- rhombohedral CoFeSi4 (space group No. 166), +2.4% biaxial strain in the (0001) plane, other dimensions held: PBEsol (remark: doubtful) strain energy per atom 17.76 meV per atom
- Cu2ZrP2 (space group P-3m1), +2.4% uniaxial strain along [0001]: LDA calculated electronic band gap 0.00 eV
- tetragonal Sc2BN3 (space group No. 139): PET-MAD-S 1.6 (machine-learned potential) lowest zone-centre optic mode frequency (negative when imaginary) -445.7 1/cm
- monoclinic Al8P3As5 (space group No. 3): LAK me* 0.33 m0
- orthorhombic Au2Cs2I3Cl3 (space group No. 42), -1.2% uniaxial strain along [001]: PBE lattice parameter a 11.53 Å, cell parameter along the b axis 12.30 Å, unit-cell parameter c 11.20 Å, volumetric mass density 4.798 g/cm3, mean nearest-neighbour (NN) spacing 2.797 Å, shortest Au nearest-neighbour distance 2.334 Å
- LiPd3 (space group Pm-3m): PBE density of states N(E) averaged over approximately EF ± 0.2 eV 0.989 states/eV per atom, ⟨vF⟩ 3.068 10⁵ m/s
- KO3Br (space group R3m): PBEsol lowest zone-centre optic mode frequency (negative when imaginary) 99.94 1/cm
- monoclinic AlGaAs2 (space group No. 8), -0.8% uniaxial strain along [100]: TPSS hole effective mass (harmonic mean over directions) 0.182 m0
- Sn4S5SeTe2 (space group Cm), +1.5% biaxial strain in the (010) plane: PET-OMAD-S (machine-learned potential) volume 25.9 Å³/atom
- IrAgCd4Ga2 (space group R3m): WC density of states N(E) averaged over approximately EF ± 0.2 eV 0.400 states/eV per atom
- rhombohedral NbAgO3 (space group No. 148), on the lattice of NaNbO3: HSE06@PBE calculated minimum vertical band gap 4.244 eV [experiment: NbAgO3 (Pbcm): optical gap = 2.8 eV (roughly, at an unstated temperature, by optical absorption, on a polycrystal)]
- cubic SnMgLi2 (space group No. 225), on the lattice of Li2MgPb: PET-MAD-S 1.6 (machine-learned potential) (remark: without LO-TO splitting) ω_max(Γ) 321 1/cm